{"formula": "B6P2AsSb3", "sg": "P3m1, trigonal", "xc": "AM05", "remark": "doubtful: the gap is so narrow that the bands may be crossed or inverted", "computed smallest direct gap [eV]": 0.720}
{"formula": "HfB", "sg": "P2_1/m, monoclinic", "xc": "optB86b-vdW", "DOS near E_F (about ±0.4 eV) [states/eV per atom]": 0.535}
{"formula": "GaAl3As2Bi2", "sg": "P3m1, trigonal", "case": "at the lattice parameters of GaAl3As2Sb2", "xc": "DFT-LDA", "DOS near E_F (about ±0.2 eV) [states/eV per atom]": 0.058}
{"formula": "PbSnSSe", "sg": "R-3m", "xc": "hybrid DFT (HSE06)", "computed VBM–CBM gap [eV]": 0.22}
{"formula": "Al2ScLa", "sg": "Fm-3m, cubic", "xc": "TPSS", "ΔE_f [eV atom⁻¹]": -0.35}
{"formula": "SiCl3", "sg": "R-3", "case": "at 8 GPa", "xc": "optPBE-vdW", "computed smallest direct gap [eV]": 4.888}
{"formula": "LaGe5", "sg": "Immm, orthorhombic", "case": "+2.25% biaxial strain parallel to (100)", "xc": "AM05", "computed VBM–CBM gap [eV]": 0.00, "expt.": "unstrained LaGe5 (Immm): band gap 0 eV (a metal, no gap)"}
{"formula": "HfAgCu", "sg": "I4mm", "xc": "DFT (PBEsol)", "computed VBM–CBM gap [eV]": 0.00}